DFT results

| compound | space group | case | measured | functional | remark | result |
|---|---|---|---|---|---|---|
| Ta2WReS8 | Pmm2 | - | - | LDA | - | computed bandgap 0.00 eV |
| trigonal NbMoS$_{3}$Se | P3m1 | at 4.5 gigapascals | - | r²SCAN | - | computed bandgap 0.00 eV |
| tetragonal CuS | P4$_{2}$/mmc | +3% (001) biaxial strain | unstrained CuS (hexagonal, P63/mmc): density 4.6 g/cm³ (298 K) | GGA-PBEsol | - | length of lattice vector a 3.528 angstrom; c-axis length 5.794 angstrom; mass per unit volume 4.403 g/cm^3; mean distance to the closest neighbouring atom 2.283 angstrom; shortest bond length from S to its first coordination sphere 2.283 angstrom; d$_{max}$ from S to its first coordination shell 2.283 angstrom |
| RuNiAl2 | P4/mmm | +1.6% uniaxial strain along [001], other dimensions held | - | PET-OMat-S (machine-learned potential) | - | lowest zone-centre optic mode frequency (negative when imaginary) 156.0 cm^-1 |
| orthorhombic Pd$_{2}$Ge | Pnma | - | - | GGA-PBE | - | volume 15.6 A^3/atom |
| Sn2S3Se | Imm2 | - | - | GGA-PBEsol | - | electron band mass 0.37 m0 |
| orthorhombic MgHf$_{2}$O$_{5}$ | Cmcm | +2.25% [001] uniaxial strain, lateral dimensions fixed | - | GGA-PBEsol | - | mean distance to the closest neighbouring atom 2.016 angstrom; shortest bond length from Mg to its first coordination sphere 2.017 angstrom; d$_{max}$ from Mg to its first coordination shell 2.313 angstrom |
| monoclinic AgFe$_{2}$F$_{7}$ | C2/c | - | - | PBE+U | - | net spin moment 0.00 μB per atom |
| rhombohedral ordered Ge$_{0.5}$Sn$_{0.5}$S$_{0.5}$Se$_{0.5}$ | R3m | -2% (0001) biaxial strain | - | LDA | doubtful: the gap is so narrow that the bands may be crossed or inverted | computed lowest direct bandgap 0.278 eV |
| hexagonal ordered Hf$_{0.5}$Ti$_{0.5}$N | P$\bar{6}$m2 | - | - | GGA-PBE | - | ΔE$_{f}$ -1.64 eV/atom |
| trigonal ordered In$_{0.5}$Al$_{0.5}$N | P3m1 | ε_[0001] = -1%, uniaxial | - | SevenNet-l3i5 (machine-learned potential) | - | volume 13.2 A^3/atom |
| chalcopyrite CuGaTe$_{2}$ | - | - | - | GGA-PBEsol | - | volume 26.8 A^3/atom |
| L11 CuPt | R-3m | - | - | PET-MAD-S 1.6 (machine-learned potential) | - | ΔE$_{f}$ -0.19 eV/atom |
| bcc W | - | - | bulk modulus 300 GPa (single crystal, from single-crystal elastic constants) | GFN1-xTB (tight binding) | - | K$_{0}$ 285 GPa |
| Cd3Zn2Se5 | R3m | +0.5% biaxial strain in the (11-20) plane | Cd0.6Zn0.4Se (alloy, hexagonal wurtzite, P63mc): band gap 2.2 eV (film, 300 K, optical transmission) | GGA-PBEsol | - | computed lowest direct bandgap 0.504 eV |
| KRbCd2O3 | R-3m | - | - | MACE-MPA-0 (machine-learned potential) | - | ΔE$_{f}$ -0.89 eV/atom |
| 2H-WSe$_{2}$ | P6$_{3}$/mmc | +1% (0001) biaxial strain | - | PBE+D3(BJ) | - | elastic strain energy 2.736 meV per atom; mean in-plane stress σ$_{∥}$ (positive = tensile) 2.244 GPa |
| tetragonal RuNbN$_{2}$ | I4$_{1}$/amd | - | - | r²SCAN | - | DOS near E$_{F}$ (about ±0.2 eV) 0.649 states/eV per atom |
| Ag2PtNi | P3m1 | - | - | SevenNet-0 (machine-learned potential) | - | volume 15.6 A^3/atom |
| trigonal ordered W$_{0.5}$Mo$_{0.5}$S$_{0.5}$Te$_{1.5}$ | P3m1 | ε_[1$\bar{1}$00] = +2.4%, uniaxial | - | GGA-PBE | doubtful: the gap is so narrow that the bands may be crossed or inverted | computed bandgap 0.03 eV |
| orthorhombic Se | Pmma | -3% (001) biaxial strain | unstrained Se (P21/c): volume 30.13 Å³/atom (diffraction) | PBE+D3(BJ) | - | volume 22.3 A^3/atom |
| tetragonal Sc$_{2}$Ba$_{2}$CuO$_{6}$ | I4/mmm | - | - | MACE-MPA-0 (machine-learned potential) | - | lowest zone-centre optic mode frequency (negative when imaginary) -270.3 cm^-1 |
| rhombohedral ordered Ge$_{1.5}$Si$_{1.5}$N$_{4}$ | R3 | [0001], [11$\bar{2}$0] shear strain component = +4.5% | - | HSE06@PBE | - | computed lowest direct bandgap 4.620 eV |
| hexagonal MnVC$_{2}$ | P$\bar{6}$m2 | -3% [0001] uniaxial strain, lateral dimensions fixed | - | LDA | - | DOS near E$_{F}$ (about ±0.2 eV) 0.412 states/eV per atom; Fermi-surface average of v$_{F}$ 2.455 10⁵ m/s; elastic strain energy 21.35 meV per atom; uniaxial stress (tension positive) -27.26 GPa |
| tetragonal ordered Hf$_{0.5}$Zr$_{0.25}$Ti$_{0.25}$S$_{2}$ | I$\bar{4}$2m | - | - | GGA-PBEsol | - | volume 19.7 A^3/atom |
| hexagonal ordered In$_{0.25}$Ga$_{0.25}$Al$_{0.5}$N | P$\bar{6}$m2 | at 4 gigapascals | - | PBE+D3(BJ)-ATM | - | reciprocal of the direction-averaged inverse hole effective mass 0.602 m0 |
| orthorhombic BaAgNi$_{2}$F$_{7}$ | Imma | - | - | PBE+U | - | net spin moment 0.00 μB per atom |
| orthorhombic FeMnNi | Fmm2 | - | - | GGA-PBE | - | computed bandgap 0.00 eV |
| Sr2BiNbO6 | Amm2 | - | - | r²SCAN | - | length of lattice vector a 7.740 angstrom; length of lattice vector b 6.126 angstrom; c-axis length 9.722 angstrom; mass per unit volume 4.130 g/cm^3; mean distance to the closest neighbouring atom 2.027 angstrom |
| trigonal ordered Cd$_{0.5}$Hg$_{0.5}$Te | P3m1 | at 1 gigapascals | - | PW91 | - | volume 35.7 A^3/atom |
| monoclinic Ge$_{2}$Si | C2/m | - | - | GFN1-xTB (tight binding) | - | lowest zone-centre optic mode frequency (negative when imaginary) 70.81 cm^-1 |
| rhombohedral LiAgCl$_{2}$ | R$\bar{3}$m | ε_[1$\bar{1}$00] = +0.8%, uniaxial | - | optB88-vdW | without LO-TO splitting | top zone-centre optical mode 282 cm^-1 |